Computed values

crystal & space group & case & lab value & theory & result \\
\hline
GaAl2As3 & P3m1 & In substituting for Ga (site 2 of 2), 1 in 8 & - & PBE & lattice parameter along the a axis 4.066 Å; c-axis lattice parameter 20.05 Å; average bond length at the dopant site (4 nearest neighbors) 2.612 Å; volumetric strain based on volume per atom 0.863 % \\
ordered Hf$_{0.25}$Ti$_{0.75}$O$_2$ & Cmmm & - & - & PBEsol & lattice parameter along the a axis 6.565 Å; unit cell dimension b 6.606 Å; c-axis lattice parameter 6.041 Å \\
tetragonal strontium titanate & I4/mcm & - & a = 5.51, c = 7.798 Å (tetragonal, below 105 K); SrTiO3 (Pm-3m): density 5.122 g/cm³ (293 K) & PBEsol & lattice parameter along the a axis 5.496 Å; c-axis lattice parameter 7.816 Å; density 5.162 g/cm^3; mean nearest-neighbour distance 2.088 Å; mean Ti–neighbor distance (6 nearest neighbors) 1.952 Å \\
ZrTiSi2 & Pmn21 & - & - & PBE & lattice parameter along the a axis 3.728 Å; unit cell dimension b 6.772 Å; c-axis lattice parameter 5.183 Å; density 4.956 g/cm^3; mean nearest-neighbour distance 2.545 Å; minimum nearest-neighbour distance 2.444 Å \\
zinc ferrite (ZnFe$_2$O$_4$) & I4$_1$/amd & - & - & PBE & lattice parameter along the a axis 5.964 Å; c-axis lattice parameter 8.630 Å \\
vanadium dioxide (VO$_2$) & - & film with its surfaces parallel to the (100) planes, about 9 Å thick & - & PBEsol & lattice parameter along the a axis 2.802 Å; unit cell dimension b 4.536 Å; mean nearest-neighbour distance 1.825 Å; distance between the outermost atomic planes 8.752 Å \\
YNi$_2$Si$_2$ & I4/mmm & - & a = 3.963, c = 9.544 Å (powder X-ray diffraction) & PBE & lattice parameter along the a axis 3.970 Å; c-axis lattice parameter 9.552 Å; density 5.789 g/cm^3; mean nearest-neighbour distance 2.457 Å; minimum nearest-neighbour distance 2.307 Å \\
3C-silicon carbide & - & - & a = 4.348 Å (β (sphalerite), 298 K), density 3.2 g/cm³ (β, powder) & r²SCAN & lattice parameter along the a axis 4.355 Å; density 3.224 g/cm^3; mean nearest-neighbour distance 1.886 Å; mean Si–neighbor distance (4 nearest neighbors) 1.886 Å \\
Nb2WMo2 & C2/m & - & - & PBEsol & lattice parameter along the a axis 13.14 Å; unit cell dimension b 4.489 Å; c-axis lattice parameter 2.768 Å; density 11.54 g/cm^3; mean nearest-neighbour distance 2.719 Å; lattice angle β of the conventional cell 98.09 ° \\
FeB-type titanium monosilicide & Pnma & - & a = 6.55, b = 3.64, c = 4.99 Å (published cell of synthetic TiSi, on the paper's own axes), density 4.21 g/cm³ (X-ray) & PBE & lattice parameter along the a axis 6.536 Å; unit cell dimension b 3.652 Å; c-axis lattice parameter 5.010 Å; density 4.219 g/cm^3; mean nearest-neighbour distance 2.489 Å; minimum nearest-neighbour distance 2.410 Å \\
silver tin diselenide (AgSnSe$_2$) & R-3m & Pb$_{\mathrm{Sn}}$ defect, 14.3% Pb & - & PBE & lattice parameter along the a axis 4.087 Å; c-axis lattice parameter 19.72 Å; average bond length at the dopant site (6 nearest neighbors) 3.022 Å; volumetric strain based on volume per atom 0.795 % \\
CoNi$_3$O$_4$ & P2/m & Cu$_{\mathrm{Co}}$ defect, 1 in 4 & - & PBEsol & lattice parameter along the a axis 5.081 Å; unit cell dimension b 2.896 Å; c-axis lattice parameter 5.089 Å; average bond length at the dopant site (6 nearest neighbors) 2.119 Å; volumetric strain based on volume per atom 0.190 % \\
Zn6Se3TeS2 & P2 & - & - & r²SCAN & lattice parameter along the a axis 6.924 Å; unit cell dimension b 3.921 Å; c-axis lattice parameter 9.052 Å \\
rubidium borohydride (RbBH$_4$) & - & film with its surfaces parallel to the (001) planes, about 10 Å thick (on the ordered crystal's own axes) & - & PBE & lattice parameter along the a axis 4.974 Å; distance between the outermost atomic planes 8.467 Å \\
InAlAsSb & P3m1 & - & - & PBEsol & lattice parameter along the a axis 4.293 Å; c-axis lattice parameter 7.139 Å; density 4.932 g/cm^3; mean nearest-neighbour distance 2.611 Å; mean Al–neighbor distance (4 nearest neighbors) 2.593 Å \\
LaCo$_2$B$_2$ & I4/mmm & - & a = 3.616, c = 10.215 Å (powder, X-ray diffraction) & PBEsol & lattice parameter along the a axis 3.559 Å; c-axis lattice parameter 10.11 Å; density 7.218 g/cm^3; mean nearest-neighbour distance 2.183 Å; minimum nearest-neighbour distance 1.972 Å \\
MoRu$_7$ & Cmm2 & - & - & PBEsol & lattice parameter along the a axis 5.413 Å; unit cell dimension b 8.545 Å; c-axis lattice parameter 4.688 Å \\
Cd$_2$Zn$_2$S$_3$Se & Pm & - & - & r²SCAN & lattice parameter along the a axis 6.967 Å; unit cell dimension b 4.025 Å; c-axis lattice parameter 7.015 Å; lattice angle β of the conventional cell 109.3 ° \\
ordered GaTe$_{0.25}$Se$_{0.75}$ & P3m1 & - & - & PBE+D3(BJ) & lattice parameter along the a axis 3.856 Å; c-axis lattice parameter 16.08 Å \\
Ru2Cl3Br3 & Amm2 & - & - & rVV10 & lattice parameter along the a axis 5.820 Å; unit cell dimension b 10.82 Å; c-axis lattice parameter 6.258 Å \\
VMnAlC & P-6m2 & - & - & PBE & lattice parameter along the a axis 2.888 Å; c-axis lattice parameter 12.70 Å \\
manganese(II) metaphosphate (MnP$_2$O$_6$) & P-31m & Cl$_{\mathrm{O}}$ defect, 1 in 18 & - & PBEsol & lattice parameter along the a axis 4.564 Å; c-axis lattice parameter 4.808 Å; average bond length at the dopant site (2 nearest neighbors) 2.231 Å; volumetric strain based on volume per atom 5.559 % \\
CdZnSn2O6 & R3 & Al substituting for Sn (site 1 of 2), 1 in 8 & - & PBEsol & lattice parameter along the a axis 5.371 Å; c-axis lattice parameter 14.36 Å; average bond length at the dopant site (6 nearest neighbors) 1.948 Å; volumetric strain based on volume per atom -1.966 % \\
Zn$_3$Sb$_2$P$_4$ & P-43m & - & - & PBE & lattice parameter along the a axis 6.019 Å; density 4.292 g/cm^3; mean nearest-neighbour distance 2.583 Å; mean Zn–neighbor distance (4 nearest neighbors) 2.593 Å \\